Relaxed structures from a DFT study of Ag on Ge's site in GeO2 (P3121)

They can include metastable forms and reference structures, such as a clean host or a free molecule. Learned potentials proposed many of the starting structures, and made any amorphous part.

A periodic cell (1 Ag, 23 Ge and 48 O atoms, charge +1), relaxed in DD-RSH-CAM with forces of up to 0.16 eV/Å left:
72
Lattice="-4.9875 -8.6387 0 -9.9751 0 0 0 0 -11.3487" pbc="T T T"
Ge -8.729 -6.297 -11.338
Ge -11.103 -2.04 -11.266
O -6.83 -0.357 -11.28
O -4.238 -4.563 -10.868
O -9.314 -4.805 -10.759
O -1.738 -0.516 -10.764
O -6.263 -2.862 -10.084
O -8.748 -7.396 -10.018
O -11.264 -3.12 -9.935
Ge -5.266 -4.147 -9.54
Ge -7.646 -8.576 -9.433
Ag -11.63 -8.521 -9.419
Ge -10.269 -4.41 -9.386
O -6.182 -5.486 -8.983
O -8.959 -1.572 -8.965
O -8.762 -0.303 -8.933
O -11.172 -5.756 -8.822
O -3.723 -1.139 -8.832
O -6.627 -8.04 -8.159
O -4.275 -3.749 -8.201
O -9.261 -3.976 -8.048
Ge -6.01 -6.529 -7.616
Ge -3.629 -2.299 -7.573
O -11.49 -8.201 -7.532
Ge -8.647 -2.508 -7.444
Ge -10.967 -6.617 -7.313
O -4.372 -6.679 -7.13
O -2.017 -2.569 -7.055
O -9.29 -6.677 -6.967
O -7.012 -2.61 -6.975
O -6.796 -5.975 -6.179
O -9.511 -1.773 -6.177
O -4.495 -1.757 -6.193
O -11.896 -5.849 -6.083
Ge -13.518 -6.244 -5.689
Ge -6.102 -1.953 -5.653
Ge -1.162 -2.009 -5.677
Ge -8.401 -6.182 -5.607
O -9.002 -4.67 -5.055
O -1.736 -0.489 -5.149
O -4.153 -4.782 -5.002
O -6.729 -0.509 -5.027
O -13.758 -7.41 -4.447
O -11.228 -3.109 -4.368
O -8.604 -7.324 -4.324
O -6.11 -3.002 -4.265
Ge -5.262 -4.384 -3.791
Ge -10.169 -4.348 -3.833
Ge -2.72 -0.052 -3.828
Ge -7.811 -0.037 -3.795
O -11.099 -5.723 -3.431
O -6.364 -5.566 -3.258
O -3.666 -1.409 -3.311
O -8.813 -1.305 -3.222
O -11.859 -8.143 -2.47
O -6.789 -8.244 -2.437
O -9.355 -3.898 -2.396
O -4.194 -4.029 -2.286
Ge -11.164 -6.667 -1.999
Ge -6.307 -6.688 -1.942
Ge -8.689 -2.403 -1.899
Ge -3.581 -2.334 -1.883
O -4.65 -6.675 -1.474
O -7.056 -2.725 -1.461
O -9.644 -6.949 -1.284
O -2.041 -2.669 -1.26
Ge -3.781 -5.313 -0.951
O -12.119 -5.723 -0.896
O -7.141 -6.067 -0.591
O -4.562 -1.776 -0.639
O -9.522 -1.825 -0.516
Ge -6.229 -1.901 -0.195

A periodic cell (1 Ag, 23 Ge and 48 O atoms, charge -1), relaxed in DD-RSH-CAM with forces of up to 0.13 eV/Å left:
72
Lattice="-4.9875 -8.6387 0 -9.9751 0 0 0 0 -11.3487" pbc="T T T"
Ge -11.12 -2.05 -11.316
O -6.351 -0.127 -10.915
O -9.275 -4.821 -10.769
O -1.743 -0.53 -10.808
O -4.268 -4.924 -10.741
O -14.027 -7.838 -10.568
O -6.161 -2.916 -10.077
O -8.627 -7.356 -10.009
O -11.292 -3.147 -10.001
Ag -12.646 -8.636 -9.458
Ge -7.641 -8.637 -9.457
Ge -5.25 -4.259 -9.503
Ge -10.238 -4.376 -9.409
O -6.307 -5.484 -8.91
O -3.633 -1.285 -8.905
O -11.156 -5.714 -8.836
O -9.044 -0.808 -8.356
O -9.249 -3.718 -8.173
O -6.732 -8.103 -8.107
O -4.284 -3.818 -8.144
O -11.339 -8.505 -8.004
Ge -11.003 -6.886 -7.555
Ge -6.132 -6.584 -7.597
Ge -3.638 -2.342 -7.565
Ge -8.719 -2.224 -7.475
O -4.489 -6.747 -7.136
O -9.373 -6.836 -7.02
O -7.08 -2.564 -7.04
O -2.06 -2.629 -6.948
O -11.935 -6.248 -6.232
O -6.943 -6.018 -6.182
O -4.539 -1.708 -6.248
O -9.514 -1.984 -5.962
Ge -13.571 -6.315 -5.738
Ge -6.16 -1.938 -5.739
Ge -8.558 -6.241 -5.643
Ge -1.193 -2.064 -5.573
O -9.215 -4.774 -5.062
O -4.151 -4.803 -5.136
O -6.789 -0.483 -5.098
O -1.751 -0.515 -5.101
O -13.784 -7.419 -4.431
O -6.171 -3.027 -4.408
O -8.693 -7.361 -4.346
O -11.295 -3.128 -4.227
Ge -5.19 -4.311 -3.855
Ge -7.78 -0.001 -3.784
Ge -2.722 -0.002 -3.787
Ge -10.176 -4.328 -3.708
O -6.311 -5.51 -3.339
O -11.159 -5.612 -3.158
O -3.7 -1.286 -3.231
O -8.793 -1.225 -3.138
O -11.78 -8.156 -2.469
O -6.746 -8.124 -2.468
O -4.233 -3.865 -2.498
O -9.139 -3.838 -2.426
Ge -6.187 -6.576 -1.994
Ge -3.57 -2.397 -1.925
Ge -11.151 -6.701 -1.828
Ge -8.583 -2.325 -1.827
O -4.533 -6.657 -1.606
O -1.958 -2.622 -1.38
O -9.53 -6.931 -1.319
O -6.948 -2.393 -1.329
O -7.051 -6.013 -0.616
O -4.386 -1.789 -0.554
O -12.072 -6.073 -0.529
O -9.478 -1.89 -0.431
Ge -3.736 -6.415 -0.095
Ge -8.63 -6.298 0
Ge -6.015 -1.747 -0.012

A periodic cell (1 Ag, 23 Ge and 48 O atoms, charge -3), relaxed in DD-RSH-CAM:
72
Lattice="-4.9875 -8.6387 0 -9.9751 0 0 0 0 -11.3487" pbc="T T T"
Ge -3.846 -6.02 -11.25
Ge -10.993 -2.301 -11.146
O -4.379 -4.369 -10.976
O -9.302 -5.001 -10.676
O -1.5 -0.706 -10.749
O -8.362 -7.435 -10.093
O -6.206 -2.514 -10.141
O -4.374 -6.889 -9.935
O -11.338 -3.492 -9.943
Ge -5.32 -3.899 -9.614
Ag -13.039 -8.626 -9.452
Ge -2.354 0 -9.459
Ge -10.307 -4.734 -9.3
O -6.352 -5.138 -8.97
O -9.347 -1.732 -8.968
O -11.197 -6.117 -8.773
O -3.37 -1.205 -8.823
O -6.482 -7.932 -8.174
O -4.311 -3.637 -8.239
O -9.365 -4.261 -7.941
Ge -5.993 -6.338 -7.78
Ge -8.825 -2.614 -7.661
Ge -3.581 -2.273 -7.514
O -6.49 -0.104 -7.508
Ge -11.052 -7.111 -7.335
O -7.143 -2.639 -7.222
O -4.422 -6.546 -7.133
O -9.374 -7.026 -6.947
O -2.108 -2.772 -6.8
O -6.933 -5.901 -6.361
O -4.563 -1.565 -6.317
O -11.919 -6.251 -6.082
O -9.48 -2.15 -6.107
Ge -6.294 -1.603 -6.125
Ge -8.471 -6.283 -5.709
Ge -3.609 -6.221 -5.664
Ge -11.061 -2.267 -5.504
O -4.077 -4.667 -5.124
O -6.962 -0.424 -5.07
O -9.291 -4.974 -4.98
O -1.5 -0.662 -5.048
O -6.184 -2.838 -4.724
O -13.947 -7.369 -4.418
O -8.407 -7.407 -4.412
O -11.223 -3.318 -4.157
Ge -5.236 -4.031 -4.003
Ge -7.971 -0.001 -3.783
Ge -2.443 -0.003 -3.786
Ge -10.221 -4.614 -3.564
O -6.235 -5.33 -3.414
O -8.96 -1.272 -3.151
O -3.421 -1.241 -3.166
O -11.173 -5.801 -2.839
O -4.312 -3.671 -2.583
O -11.957 -8.215 -2.491
O -6.496 -7.981 -2.517
O -9.063 -3.973 -2.445
Ge -6.079 -6.377 -2.062
Ge -8.599 -2.419 -1.904
Ge -3.493 -2.358 -1.863
O -4.502 -6.497 -1.451
O -6.936 -2.386 -1.48
Ge -11.288 -7.036 -1.438
O -9.556 -7.075 -1.247
O -1.956 -2.743 -1.21
O -7.102 -5.868 -0.769
O -4.393 -1.604 -0.629
O -9.419 -2.096 -0.438
O -12.14 -6.001 -0.341
Ge -6.069 -1.522 -0.231
O -11.484 -8.529 -0.055
Ge -8.574 -6.365 -0.052

A periodic cell (1 Ag, 23 Ge and 48 O atoms, charge -1, net moment 2 μB), relaxed in DD-RSH-CAM with forces of up to 0.17 eV/Å left:
72
Lattice="-4.9875 -8.6387 0 -9.9751 0 0 0 0 -11.3487" pbc="T T T"
Ge -11.113 -2.088 -11.292
O -6.615 -0.322 -10.957
O -4.315 -4.63 -10.888
O -1.754 -0.571 -10.807
O -9.263 -4.831 -10.745
O -4.311 -7.31 -10.285
O -8.605 -7.364 -10.012
O -11.258 -3.193 -9.982
O -6.232 -2.933 -9.994
Ge -7.603 -8.63 -9.451
Ge -5.225 -4.23 -9.487
Ge -10.233 -4.438 -9.37
Ag -12.941 -8.194 -9.131
O -8.838 -1.4 -8.986
O -6.253 -5.459 -8.871
O -3.634 -1.234 -8.867
O -11.163 -5.775 -8.812
O -4.215 -3.81 -8.16
O -6.618 -8.117 -8.142
O -9.272 -3.938 -8.041
O -11.487 -8.392 -7.766
Ge -6.041 -6.597 -7.604
Ge -8.631 -2.377 -7.633
Ge -3.605 -2.328 -7.556
Ge -10.97 -6.826 -7.422
O -4.4 -6.781 -7.109
O -9.311 -6.83 -6.987
O -7.027 -2.623 -7.039
O -2.014 -2.614 -6.989
O -6.851 -6.072 -6.174
O -9.456 -1.81 -6.202
O -4.511 -1.736 -6.226
O -11.878 -6.082 -6.129
Ge -13.521 -6.283 -5.691
Ge -11.059 -2.022 -5.671
Ge -6.149 -1.929 -5.748
Ge -8.464 -6.26 -5.624
O -4.17 -4.792 -5.118
O -1.699 -0.516 -5.127
O -9.123 -4.793 -5.042
O -6.694 -0.468 -5.047
O -13.736 -7.424 -4.418
O -6.204 -3.03 -4.419
O -8.629 -7.38 -4.33
O -11.168 -3.091 -4.327
Ge -5.227 -4.304 -3.854
Ge -10.174 -4.364 -3.758
Ge -7.744 -0.019 -3.775
Ge -2.668 -0.041 -3.797
O -6.33 -5.53 -3.358
O -11.208 -5.607 -3.197
O -8.739 -1.301 -3.213
O -3.657 -1.307 -3.225
O -6.695 -8.159 -2.475
O -4.286 -3.851 -2.487
O -11.815 -8.154 -2.411
O -9.218 -3.901 -2.408
Ge -6.187 -6.591 -2.012
Ge -8.636 -2.381 -1.877
Ge -3.614 -2.395 -1.896
Ge -11.213 -6.655 -1.831
O -4.536 -6.613 -1.612
O -7.017 -2.584 -1.353
O -9.611 -6.936 -1.276
O -2.03 -2.67 -1.308
O -7.082 -6.024 -0.658
O -4.515 -1.736 -0.592
O -12.121 -6.039 -0.518
O -9.53 -1.83 -0.534
Ge -3.823 -6.206 -0.091
Ge -8.642 -6.303 -0.005
Ge -6.12 -1.946 -0.034

A periodic cell (1 Ag, 23 Ge and 48 O atoms, charge +1, net moment 2 μB), relaxed in DD-RSH-CAM with forces of up to 0.24 eV/Å left:
72
Lattice="-4.9875 -8.6387 0 -9.9751 0 0 0 0 -11.3487" pbc="T T T"
Ge -11.114 -1.987 -11.263
O -6.982 -0.31 -11.218
O -9.381 -4.799 -10.799
O -4.212 -4.598 -10.816
O -1.756 -0.454 -10.802
Ag -11.848 -7.397 -10.015
O -8.721 -7.331 -10.004
O -6.238 -2.855 -9.982
O -11.191 -3.014 -9.882
Ge -5.242 -4.145 -9.488
Ge -7.666 -8.564 -9.445
Ge -10.227 -4.338 -9.377
O -6.188 -5.477 -8.963
O -8.634 -1.491 -8.931
O -3.652 -1.203 -8.874
O -11.212 -5.658 -8.824
O -9.047 -0.291 -8.7
O -4.21 -3.781 -8.169
O -11.533 -8.2 -8.15
O -6.676 -8.039 -8.148
O -9.177 -3.98 -8.069
Ge -6.064 -6.534 -7.606
Ge -3.573 -2.308 -7.576
Ge -8.542 -2.503 -7.47
Ge -11.011 -6.767 -7.432
O -4.429 -6.661 -7.111
O -9.364 -6.822 -6.987
O -1.973 -2.599 -7.027
O -6.952 -2.782 -6.901
O -6.885 -6.022 -6.176
O -9.443 -1.808 -6.194
O -4.457 -1.741 -6.21
O -11.899 -6.141 -6.1
Ge -13.548 -6.32 -5.673
Ge -11.065 -2.013 -5.68
Ge -6.046 -2.019 -5.651
Ge -8.49 -6.273 -5.625
O -6.764 -0.546 -5.177
O -9.092 -4.774 -5.057
O -1.703 -0.507 -5.136
O -4.082 -4.832 -4.949
O -13.787 -7.491 -4.437
O -8.662 -7.416 -4.338
O -11.174 -3.077 -4.34
O -6.002 -2.98 -4.204
Ge -7.767 -0.096 -3.856
Ge -5.205 -4.405 -3.756
Ge -10.161 -4.34 -3.788
Ge -2.717 -0.1 -3.826
O -11.194 -5.628 -3.326
O -6.346 -5.571 -3.277
O -3.647 -1.449 -3.264
O -8.714 -1.381 -3.243
O -11.753 -8.194 -2.576
O -6.802 -8.243 -2.439
O -9.273 -3.921 -2.385
O -4.189 -4.034 -2.218
Ge -11.171 -6.709 -2.002
Ge -6.309 -6.689 -1.957
Ge -8.631 -2.414 -1.861
Ge -3.643 -2.307 -1.792
O -4.658 -6.68 -1.474
O -9.654 -6.963 -1.269
O -7.044 -2.699 -1.296
O -2.115 -2.708 -1.162
Ge -3.795 -5.326 -0.921
O -12.169 -5.922 -0.782
O -7.145 -6.034 -0.624
O -9.566 -1.778 -0.574
O -4.619 -1.693 -0.573
Ge -8.718 -6.273 -0.002
Ge -6.272 -1.806 -0.014

A periodic cell (1 Ag, 23 Ge and 48 O atoms, net moment 3 μB), relaxed in DD-RSH-CAM with forces of up to 0.13 eV/Å left:
72
Lattice="-4.9875 -8.6387 0 -9.9751 0 0 0 0 -11.3487" pbc="T T T"
Ge -11.056 -2.047 -11.32
O -6.619 -0.355 -11.111
O -4.299 -4.649 -10.874
O -9.22 -4.836 -10.76
O -1.666 -0.53 -10.778
O -8.644 -7.404 -10.031
O -13.981 -7.142 -10.003
O -11.204 -3.145 -9.998
O -6.213 -2.917 -10.023
Ge -5.236 -4.229 -9.486
Ag -7.721 -0.03 -9.465
Ge -2.635 -0.011 -9.458
Ge -10.223 -4.433 -9.427
O -11.208 -5.741 -8.899
O -6.22 -5.514 -8.915
O -9.037 -1.503 -8.873
O -3.649 -1.266 -8.895
O -6.672 -8.124 -8.129
O -4.239 -3.824 -8.149
O -9.289 -4.019 -8.034
O -11.612 -8.31 -7.815
Ge -6.084 -6.609 -7.589
Ge -3.624 -2.339 -7.561
Ge -11.06 -6.708 -7.479
Ge -8.692 -2.507 -7.484
O -4.471 -6.842 -7.051
O -9.429 -6.86 -6.985
O -7.042 -2.598 -7.046
O -2.033 -2.599 -6.976
O -11.956 -6.024 -6.175
O -6.95 -6.023 -6.217
O -4.545 -1.727 -6.248
O -9.5 -1.889 -6.106
Ge -13.58 -6.274 -5.68
Ge -6.153 -1.962 -5.708
Ge -8.55 -6.254 -5.646
Ge -11.136 -2.018 -5.616
O -9.203 -4.773 -5.082
O -4.228 -4.772 -5.144
O -6.763 -0.476 -5.12
O -1.712 -0.477 -5.118
O -13.711 -7.372 -4.361
O -6.212 -3.037 -4.369
O -8.654 -7.347 -4.323
O -11.249 -3.088 -4.277
Ge -5.205 -4.305 -3.813
Ge -7.732 -0.006 -3.781
Ge -2.682 0 -3.783
Ge -10.202 -4.341 -3.748
O -6.241 -5.561 -3.271
O -11.202 -5.614 -3.196
O -8.722 -1.274 -3.189
O -3.655 -1.3 -3.246
O -11.731 -8.18 -2.455
O -4.196 -3.875 -2.488
O -6.702 -8.165 -2.446
O -9.214 -3.878 -2.425
Ge -11.132 -6.693 -1.861
Ge -6.134 -6.634 -1.936
Ge -8.581 -2.383 -1.881
Ge -3.542 -2.394 -1.924
O -4.505 -6.795 -1.432
O -6.953 -2.642 -1.4
O -1.942 -2.623 -1.35
O -9.521 -6.921 -1.327
O -7.012 -6.055 -0.578
O -4.425 -1.796 -0.583
O -12.02 -6.059 -0.521
O -9.437 -1.826 -0.496
Ge -3.689 -6.162 -0.063
Ge -6.058 -1.952 -0.097
Ge -8.606 -6.32 -0.005

A periodic cell (1 Ag, 23 Ge and 48 O atoms, charge +5, net moment 2 μB), relaxed in DD-RSH-CAM with forces of up to 0.20 eV/Å left:
72
Lattice="-4.9875 -8.6387 0 -9.9751 0 0 0 0 -11.3487" pbc="T T T"
Ge -8.728 -6.294 -11.345
Ge -1.315 -2.036 -11.25
O -6.543 -0.443 -11.278
O -4.253 -4.468 -10.937
O -9.284 -4.774 -10.784
O -1.838 -0.5 -10.774
O -8.899 -7.432 -10.018
O -6.183 -2.862 -10.002
O -11.131 -3.023 -9.892
Ge -5.213 -4.232 -9.511
Ag -10.951 -8.554 -9.418
Ge -7.731 -8.573 -9.414
Ge -10.199 -4.38 -9.398
O -8.75 -1.274 -9.421
O -8.528 -0.175 -9.103
O -6.151 -5.571 -9.035
O -11.193 -5.703 -8.871
O -3.903 -1.099 -8.84
O -4.241 -3.795 -8.181
O -6.719 -8.079 -8.142
O -9.19 -4.073 -8.039
Ge -6.033 -6.582 -7.645
Ge -3.731 -2.292 -7.557
O -11.444 -8.119 -7.533
Ge -11.068 -6.358 -7.293
O -4.42 -6.782 -7.1
O -2.091 -2.443 -7.108
O -9.47 -6.78 -6.895
Ge -8.68 -3.286 -6.631
O -7.03 -2.93 -6.606
O -6.903 -5.945 -6.285
O -4.608 -1.694 -6.215
O -12.056 -5.708 -6.103
O -9.561 -1.927 -6.139
Ge -3.693 -6.177 -5.668
Ge -1.256 -1.911 -5.717
Ge -8.432 -6.278 -5.64
Ge -6.107 -1.997 -5.466
O -9.086 -4.585 -5.309
O -1.72 -0.367 -5.167
O -4.373 -4.715 -5.082
O -6.809 -0.495 -5.074
O -13.75 -7.28 -4.361
O -11.362 -3.071 -4.427
O -8.591 -7.24 -4.251
O -6.079 -2.896 -3.978
Ge -10.282 -4.282 -3.941
Ge -12.778 -8.569 -3.798
Ge -7.668 -8.631 -3.802
Ge -5.306 -4.392 -3.709
O -11.017 -5.756 -3.562
O -3.63 -1.385 -3.397
O -6.4 -5.565 -3.16
O -8.806 -1.213 -3.208
O -9.323 -3.891 -2.576
O -6.756 -8.264 -2.393
O -11.833 -8.114 -2.445
O -4.137 -4.059 -2.311
Ge -11.114 -6.615 -2.066
Ge -8.602 -2.448 -2.087
Ge -3.543 -2.365 -2.022
Ge -6.277 -6.713 -1.866
O -4.611 -6.709 -1.413
O -9.633 -6.944 -1.292
O -7.15 -2.86 -1.32
O -2.005 -2.66 -1.328
O -12.056 -5.654 -0.962
Ge -3.739 -5.335 -0.947
O -4.528 -1.78 -0.759
O -9.572 -1.757 -0.623
O -7.104 -6.15 -0.481
Ge -6.077 -2.178 -0.207

A periodic cell (1 Ag, 23 Ge and 48 O atoms, charge +5, net moment 2 μB), relaxed in DD-RSH-CAM with forces of up to 0.24 eV/Å left:
72
Lattice="-4.9875 -8.6387 0 -9.9751 0 0 0 0 -11.3487" pbc="T T T"
Ge -8.723 -6.292 -11.346
O -6.574 -0.464 -11.299
Ge -1.306 -2.036 -11.244
O -4.245 -4.463 -10.939
O -9.278 -4.771 -10.781
O -1.839 -0.506 -10.762
O -8.9 -7.425 -10.024
O -6.184 -2.86 -10.017
O -11.127 -3.031 -9.888
Ge -5.209 -4.228 -9.518
Ag -10.999 -8.558 -9.441
Ge -7.744 -8.571 -9.413
Ge -10.199 -4.391 -9.397
O -8.787 -1.246 -9.344
O -8.541 -0.145 -9.051
O -6.144 -5.569 -9.042
O -11.194 -5.722 -8.876
O -3.916 -1.092 -8.837
O -4.244 -3.787 -8.185
O -6.727 -8.072 -8.144
O -9.203 -4.082 -8.031
O -11.457 -8.139 -7.551
Ge -6.038 -6.576 -7.649
Ge -3.736 -2.283 -7.56
Ge -11.065 -6.372 -7.297
O -4.424 -6.77 -7.102
O -2.097 -2.441 -7.107
O -9.469 -6.795 -6.893
Ge -8.687 -3.294 -6.627
O -7.037 -2.941 -6.599
O -6.904 -5.942 -6.283
O -4.614 -1.691 -6.216
O -12.049 -5.728 -6.102
O -9.564 -1.934 -6.129
Ge -3.693 -6.18 -5.667
Ge -1.26 -1.913 -5.715
Ge -8.433 -6.285 -5.639
Ge -6.112 -1.997 -5.47
O -9.088 -4.591 -5.309
O -1.713 -0.364 -5.169
O -4.363 -4.714 -5.078
O -6.821 -0.494 -5.086
O -13.752 -7.284 -4.36
O -11.367 -3.076 -4.425
O -8.586 -7.241 -4.248
O -6.067 -2.885 -3.977
Ge -10.284 -4.286 -3.943
Ge -12.777 -8.569 -3.795
Ge -7.657 -8.626 -3.801
Ge -5.304 -4.386 -3.712
O -11.002 -5.768 -3.57
O -3.615 -1.383 -3.401
O -6.398 -5.56 -3.167
O -8.802 -1.209 -3.193
O -9.32 -3.892 -2.581
O -6.751 -8.259 -2.388
O -11.825 -8.117 -2.442
O -4.13 -4.052 -2.312
Ge -11.109 -6.613 -2.069
Ge -8.596 -2.454 -2.085
Ge -3.529 -2.359 -2.026
Ge -6.272 -6.705 -1.868
O -4.608 -6.7 -1.42
O -9.628 -6.938 -1.296
O -7.134 -2.878 -1.339
O -1.995 -2.662 -1.324
O -12.051 -5.647 -0.975
Ge -3.735 -5.326 -0.954
O -4.52 -1.774 -0.77
O -9.56 -1.762 -0.606
O -7.099 -6.139 -0.484
Ge -6.066 -2.185 -0.225

A periodic cell (1 Ag, 23 Ge and 48 O atoms, charge +4, net moment 1 μB), relaxed in DD-RSH-CAM with forces of up to 0.17 eV/Å left:
72
Lattice="-4.9875 -8.6387 0 -9.9751 0 0 0 0 -11.3487" pbc="T T T"
Ge -8.614 -6.27 -11.327
Ge -11.077 -1.976 -11.236
O -6.909 -0.469 -11.075
O -9.259 -4.78 -10.776
O -4.106 -4.626 -10.783
O -1.803 -0.479 -10.797
Ag -11.566 -7.232 -10.281
O -8.812 -7.384 -10.023
O -6.236 -2.986 -10.021
O -14.126 -8.01 -9.753
O -11.037 -2.937 -9.8
Ge -7.754 -8.637 -9.451
Ge -5.214 -4.273 -9.486
Ge -10.099 -4.284 -9.375
O -9.213 -0.382 -9.173
O -6.164 -5.618 -9.026
O -11.155 -5.653 -8.926
O -3.794 -1.255 -8.913
O -11.597 -8.131 -8.278
O -6.802 -8.125 -8.118
O -4.285 -3.852 -8.119
O -9.112 -4.158 -7.983
Ge -6.112 -6.635 -7.638
Ge -3.688 -2.339 -7.584
Ge -11.088 -6.616 -7.438
O -4.514 -6.849 -7.05
O -2.083 -2.595 -7.033
O -9.508 -6.947 -6.939
Ge -8.657 -3.354 -6.561
O -7.004 -3.033 -6.496
O -6.998 -5.986 -6.291
O -4.562 -1.699 -6.25
O -12.039 -6.033 -6.187
O -9.555 -1.992 -6.112
Ge -8.525 -6.371 -5.665
Ge -3.687 -6.311 -5.653
Ge -1.25 -1.984 -5.679
Ge -6.037 -2.019 -5.473
O -9.135 -4.67 -5.285
O -1.747 -0.437 -5.155
O -6.769 -0.517 -5.112
O -4.196 -4.799 -5.011
O -13.733 -7.398 -4.333
O -8.64 -7.32 -4.257
O -11.327 -3.093 -4.346
O -5.866 -2.872 -3.974
Ge -10.224 -4.272 -3.841
Ge -7.758 -0.049 -3.787
Ge -2.677 -0.035 -3.775
Ge -5.171 -4.388 -3.687
O -11.061 -5.71 -3.459
O -6.31 -5.555 -3.216
O -3.581 -1.406 -3.247
O -8.742 -1.336 -3.24
O -9.249 -3.908 -2.502
O -11.763 -8.198 -2.44
O -6.73 -8.229 -2.408
O -4.069 -4.065 -2.195
Ge -11.051 -6.697 -2.064
Ge -6.213 -6.687 -1.913
Ge -8.669 -2.399 -1.897
Ge -3.534 -2.327 -1.822
O -4.555 -6.704 -1.445
O -7.057 -2.711 -1.387
O -9.59 -6.948 -1.237
O -2.041 -2.755 -1.127
Ge -3.705 -5.346 -0.9
O -12.048 -5.963 -0.768
O -7.034 -6.05 -0.554
O -4.572 -1.719 -0.62
O -9.509 -1.792 -0.536
Ge -6.156 -2.077 -0.103

A periodic cell (24 Ge and 48 O atoms), relaxed in HSE06 with forces of up to 0.29 eV/Å left:
72
Lattice="-4.9875 -8.6387 0 -9.9751 0 0 0 0 -11.3487" pbc="T T T"
Ge -8.618 -6.273 -11.347
Ge -6.105 -1.951 -11.346
O -6.704 -0.397 -10.85
O -9.216 -4.732 -10.82
O -4.275 -4.727 -10.836
O -1.741 -0.414 -10.837
O -13.7 -7.303 -9.99
O -8.749 -7.342 -9.977
O -11.242 -3.017 -9.986
O -6.254 -2.994 -9.957
Ge -12.678 -8.608 -9.478
Ge -10.208 -4.306 -9.454
Ge -2.729 -0.001 -9.465
Ge -5.241 -4.31 -9.446
O -8.712 -1.274 -8.955
O -11.221 -5.612 -8.926
O -6.266 -5.607 -8.916
O -3.75 -1.303 -8.942
O -11.683 -8.217 -8.101
O -6.72 -8.228 -8.097
O -9.22 -3.869 -8.094
O -4.23 -3.906 -8.088
Ge -11.076 -6.683 -7.56
Ge -6.108 -6.693 -7.564
Ge -3.614 -2.368 -7.57
Ge -8.582 -2.334 -7.586
O -4.459 -6.919 -7.066
O -1.976 -2.609 -7.051
O -9.436 -6.902 -7.045
O -6.97 -2.63 -7.025
O -11.94 -6.058 -6.183
O -6.941 -6.079 -6.165
O -9.45 -1.699 -6.216
O -4.47 -1.712 -6.202
Ge -13.586 -6.285 -5.679
Ge -8.586 -6.295 -5.652
Ge -11.082 -1.957 -5.689
Ge -6.103 -1.96 -5.667
O -4.233 -4.748 -5.158
O -6.729 -0.421 -5.161
O -1.729 -0.426 -5.156
O -9.172 -4.755 -5.113
O -13.739 -7.351 -4.309
O -8.758 -7.387 -4.308
O -11.211 -3.027 -4.321
O -6.213 -3.013 -4.282
Ge -10.197 -4.327 -3.777
Ge -5.214 -4.341 -3.778
Ge -7.722 -0.011 -3.789
Ge -2.731 -0.039 -3.787
O -11.23 -5.632 -3.284
O -6.256 -5.633 -3.265
O -3.741 -1.354 -3.274
O -8.726 -1.33 -3.274
O -11.731 -8.223 -2.412
O -6.741 -8.241 -2.412
O -4.215 -3.956 -2.398
O -9.24 -3.91 -2.383
Ge -11.114 -6.683 -1.901
Ge -6.126 -6.702 -1.895
Ge -8.603 -2.373 -1.884
Ge -3.611 -2.406 -1.89
O -9.481 -6.922 -1.364
O -4.49 -6.943 -1.368
O -6.964 -2.611 -1.362
O -1.968 -2.618 -1.375
O -11.98 -5.988 -0.556
O -6.981 -6.05 -0.525
O -9.459 -1.704 -0.522
O -4.464 -1.742 -0.524
Ge -3.634 -6.246 -0.02
Ge -11.097 -1.952 -0.007

A periodic cell (24 Ge and 48 O atoms), relaxed in DD-RSH-CAM with forces of up to 0.18 eV/Å left:
72
Lattice="-4.9875 -8.6387 0 -9.9751 0 0 0 0 -11.3487" pbc="T T T"
O -9.225 -4.767 -10.807
O -4.254 -4.78 -10.813
O -6.711 -0.442 -10.806
O -1.755 -0.449 -10.82
O -13.67 -7.344 -10.008
O -8.684 -7.334 -9.995
O -11.164 -2.998 -9.998
O -6.203 -3.02 -10.008
Ge -12.663 -8.616 -9.461
Ge -7.686 -8.619 -9.461
Ge -10.175 -4.29 -9.457
Ge -5.204 -4.301 -9.463
O -11.187 -5.558 -8.899
O -6.208 -5.565 -8.889
O -8.67 -1.257 -8.905
O -3.694 -1.255 -8.897
O -11.683 -8.152 -8.13
O -6.688 -8.165 -8.137
O -9.187 -3.842 -8.125
O -4.205 -3.845 -8.144
Ge -6.098 -6.659 -7.568
Ge -11.081 -6.648 -7.576
Ge -8.584 -2.333 -7.571
Ge -3.599 -2.348 -7.574
O -9.47 -6.869 -7.035
O -4.482 -6.874 -7.039
O -6.978 -2.558 -7.021
O -1.99 -2.578 -7.031
O -11.965 -6.062 -6.22
O -6.978 -6.08 -6.212
O -4.478 -1.767 -6.218
O -9.479 -1.727 -6.241
Ge -13.576 -6.291 -5.684
Ge -8.592 -6.29 -5.677
Ge -11.083 -1.97 -5.686
Ge -6.086 -1.978 -5.673
O -9.192 -4.784 -5.121
O -4.203 -4.794 -5.112
O -6.667 -0.469 -5.106
O -1.724 -0.47 -5.129
O -13.67 -7.389 -4.367
O -8.699 -7.378 -4.352
O -6.199 -3.071 -4.355
O -11.172 -3.044 -4.349
Ge -10.176 -4.323 -3.789
Ge -5.194 -4.335 -3.786
Ge -7.677 -0.013 -3.794
Ge -2.708 -0.014 -3.797
O -8.675 -1.299 -3.26
O -11.175 -5.604 -3.244
O -6.194 -5.615 -3.242
O -3.7 -1.299 -3.248
O -11.722 -8.175 -2.439
O -6.741 -8.184 -2.447
O -9.218 -3.857 -2.44
O -4.236 -3.863 -2.441
Ge -11.117 -6.668 -1.894
Ge -6.13 -6.681 -1.896
Ge -3.624 -2.358 -1.895
Ge -8.609 -2.348 -1.901
O -9.518 -6.901 -1.323
O -4.532 -6.922 -1.33
O -7.007 -2.572 -1.339
O -2.023 -2.593 -1.331
O -7.021 -6.051 -0.57
O -12.015 -6.038 -0.573
O -9.506 -1.714 -0.578
O -4.513 -1.737 -0.562
Ge -8.62 -6.275 0.001
Ge -3.638 -6.281 -0.011
Ge -6.119 -1.954 -0.005
Ge -1.13 -1.952 -0.01
